Compound, Symmetry, Case, Theory, Remark, Result, measured
weberite-type La₃O₇Ta, No. 63, -, r2SCAN0+SOC, -, calculated direct band gap 6.134 eV, band gap 4.6 eV (orthorhombic weberite)
ZnTiF6, Fm-3m, +1.5% biaxial strain in the (001) plane, HSE06, -, calculated direct band gap 6.666 eV, -
InSe₂Y, No. 166, -, r2SCAN, -, calculated direct band gap 1.953 eV, -
MgSSe₅Zn₅, No. 8, -, r2SCANh, -, calculated direct band gap 2.368 eV, -
SrCu2SiSSe3, P1, -, DD-r2SCANH, -, calculated direct band gap 2.448 eV, -
GeN₂Na₂, No. 139, "+1.5% biaxial strain in the (100) plane, other dimensions held", HSEsol, -, calculated direct band gap 1.540 eV; elastic strain energy 2.881 meV per atom; mean in-plane stress (negative in compression) 1.864 GPa, -
GaIn₂O₆Sc, No. 187, -, CAM-B3LYP, -, calculated direct band gap 6.813 eV, -
bromellite (BeO), -, +2% uniaxial strain along [11-20], PBEsol+D3(BJ), -, calculated direct band gap 7.295 eV, "unstrained BeO (wurtzite, P63mc): band gap 10.6 eV"
4H-SZn, -, -1.2% uniaxial strain along [11-20], B1WC, -, calculated direct band gap 3.217 eV, "unstrained SZn (4H, P63mc): band gap 3.85 eV"
LiGaSnS4, I-4, -, mBEEF, -, calculated direct band gap 2.820 eV, -
BiF₅K₂O, No. 107, -, HSE06, -, calculated direct band gap 3.968 eV, -
2H-CSi, -, -1.6% uniaxial strain along [1-100], GFN1-xTB (tight binding), -, calculated direct band gap 4.155 eV, "unstrained CSi (3C, F-43m): smallest direct gap 6.0 eV (298 K)"
Cd₂MgO₆W, No. 146, +4.5% shear strain between [0001] and [11-20], PBEsol, -, calculated direct band gap 2.512 eV, -
ordered In₀.₅GaAl₀.₅O₃, No. 148, at 2.5 GPa, MS-B86bl, -, calculated direct band gap 3.095 eV, -
Ba₂GeO₆Ti, No. 225, on the lattice of Sr2TiGeO6, M06-2X, -, calculated direct band gap 8.214 eV, -
SSeW, No. 164, -, HSE06+D3(BJ), -, calculated direct band gap 2.113 eV, "SSeW (alloy, P63/mmc): optical gap 1.77 eV (1 layer, micro-photoluminescence peak)"
α-GeTe, No. 160, -, PBEsol, -, calculated direct band gap 0.458 eV, -
Na2Li2TiO4, C2/m, -, HSE06, -, calculated direct band gap 4.196 eV, -
CaO₄Zn₃, No. 215, -, rSCAN, -, calculated direct band gap 1.922 eV, -
Br₆InRbSn, No. 149, -, TASK, -, calculated direct band gap 3.189 eV, -
AgCl₆Cs₂Y, No. 225, -, B3PW91, -, calculated direct band gap 6.096 eV, -
B₂GaN₂P, No. 119, -, PBE0, -, calculated direct band gap 2.689 eV, -
MgCd3Te4, P3m1, -1% uniaxial strain along [1-100], HSE06, -, calculated direct band gap 1.802 eV; elastic strain energy 0.430 meV per atom; uniaxial stress (tension positive) -0.389 GPa, -
AlB₃Ga₂N₂P₄, No. 8, -0.75% biaxial strain in the (001) plane, LDA, doubtful: the gap is so narrow that the bands may be crossed or inverted, calculated direct band gap 0.032 eV, -
hexagonal TeZn, No. 186, -, DD-RSH-CAM, -, calculated direct band gap 2.480 eV, "TeZn (P63mc): band gap 2.3 eV (nanostructure, micro-photoluminescence of single nanowires at room temperature)"
F₂HLi₃, No. 71, -, HSE06, -, calculated direct band gap 7.362 eV, -
SrS2, I4/mcm, -, r2SCAN, -, calculated direct band gap 2.440 eV, -
chalcopyrite CdSnP2, I-42d, +6.75% shear strain between [001] and [100], HSE06, -, calculated direct band gap 0.896 eV; elastic strain energy 16.06 meV per atom; shearing stress 2.992 GPa, unstrained CdSnP2 (I-42d): band gap 1.17 eV
MgZn4SSe4, R3m, at 3 GPa, DD-PBE0, -, calculated direct band gap 2.850 eV, -
CdZnS2, P3m1, -, DD-PBE0, -, calculated direct band gap 2.512 eV, -
BrClFr, No. 12, at 4 GPa, AK13, -, calculated direct band gap 2.598 eV, -
As₂Ga₆InP₅, No. 160, -2.25% uniaxial strain along [11-20], r2SCAN, -, calculated direct band gap 0.750 eV, -